Ga2AuBi3 (P6/mmm), (11-20) surface, 5.4 Å film by PBE+D3(BJ) (remark: doubtful) → density of states within about 0.2 eV of the Fermi level 0.583 states/eV per atom
B$_{2}$NP (R3m, #160), (11-20) surface plane, t$_{film}$ = 7.2 Å by PW91 (remark: doubtful: it includes the strain energy of another functional's geometry) → surface energy 0.54 J/m2
CrNaSe$_{2}$ (R-3m, #166) by LDA → largest spin moment on one atom 2.765 μB [experiment: ordered moment = 2.36 μB (for Cr, powder neutron diffraction)]
BaCaAl4Ga4 (Cmmm) by PBE → volume 21.9 Å³/atom
TiHf$_{2}$N$_{2}$ (P2/m, #10) by PBEsol → density 11.22 g/cm³, mean distance to the nearest neighbour 2.165 Å, lattice constant a 5.413 Å, lattice constant b 3.140 Å, lattice constant c 7.719 Å, β of the conventional cell 102.4 °
WVS₄ (C2/m, #12), two-dimensional crystal, 2-layer-thick film by r2SCAN+D3(BJ)-ATM → density of states within about 0.2 eV of the Fermi level 0.435 states/eV per atom
ZrTiSn2Se8 (P2/m), sheet, 2 layers by PBE+D3(BJ) → cleavage energy 0.42 J/m2
CuRuTiHf (P4mm, #99), (110) surface plane, t$_{film}$ = 6.6 Å by PBEsol → density of states within about 0.2 eV of the Fermi level 0.886 states/eV per atom
MoSeTe (R3m, #160), sheet, 2L by LDA → calculated band gap 0.69 eV
Ga2AsSb (R3m), (11-20) surface, 10.4 Å film by PBE (remark: doubtful: it includes the strain energy of another functional's geometry) → surface energy 0.42 J/m2
C54 TiSi2 (Fddd), neutral Si vacancy, 36-atom cell, Si-rich by r2SCAN (remark: doubtful: it includes the strain energy of another functional's geometry) → formation energy 2.36 eV
CoTi (R-3m, #166) by PET-OMat-S (machine-learned potential) (remark: doubtful: the cell and its end members may not have kept one structure) → energy of mixing from Ti and Co in the P63/mmc structure -349.3 meV/atom
GaPd$_{2}$Sb, (100) film, film thickness ~7 Å, plane indexed on the ordered lattice, As replacing the outermost Sb atoms by PBE → work function 4.48 eV
SnZnMgO$_{4}$ (Imma, #74) by PBE → electron effective mass 0.21 m_e
Al$_{2}$Ga$_{4}$N$_{3}$P$_{3}$ (P3m1, #156), neutral gallium on the phosphorus site (site 2 of 3), simulation box of 36 atoms by PBEsol → mean outward shift of the defect site's first shell of neighbours 0.047 Å, largest shift of a host atom 0.197 Å
ordered Hf$_{0.5}$Ti$_{0.5}$O$_{2}$, (001) film, film thickness ~7 Å, plane indexed on the ordered lattice, Te replacing the outermost O atoms by PBEsol → calculated smallest direct gap 0.785 eV
WCTe (Cmc21), sheet, 1 layer by PBE+D3(BJ) → work function 4.24 eV
ZnSiAsSb (R3m, #160), (11-20) surface plane, t$_{film}$ = 4.1 Å by PBEsol → mean distance to the nearest neighbour 2.368 Å, distance between the film's outermost nuclei 2.775 Å, shortest distance between two atoms 2.284 Å
ordered Zn$_{0.5}$Cd$_{0.5}$Sc$_{2}$O$_{4}$ (R3m, #160) by PBEsol (remark: doubtful: the cell and its end members may not have kept one structure) → energy of mixing from CdSc2O4 and ZnSc2O4 in the R3m structure 31.47 meV/atom
Al$_{4}$GeO$_{8}$ (C2/m, #12), (001) surface plane, t$_{film}$ = 22.7 Å by GLLB-SC → calculated band gap 4.68 eV
ordered Ba$_{0.5}$Sr$_{0.5}$Al$_{0.5}$Ga$_{3.5}$ (Cm, #8) by PBE → density of states within about 0.4 eV of the Fermi level 0.279 states/eV per atom, energy of mixing from BaSrGa8 and BaSrAl8 in the C2/m structure -4.791 meV/atom
ordered PbS$_{0.5}$Se$_{0.5}$ (R-3m, #166), (11-20) surface plane, t$_{film}$ = 6.4 Å by LAK → calculated band gap 0.00 eV [experiment: bulk PbS0.5Se0.5 (alloy, Fm-3m): band gap = 0.33 eV (300 K)]
ordered ZrGe$_{0.5}$Si$_{1.5}$O$_{6}$ (P2, #3) by MACE-MPA-0+D3(BJ) (machine-learned potential) → formation energy -2.89 eV/atom
Sn$_{3}$Si$_{4}$ (Cm, #8), neutral interstitial oxygen atom, 42-atom host supercell, Si-rich regime by PBEsol → formation energy -3.61 eV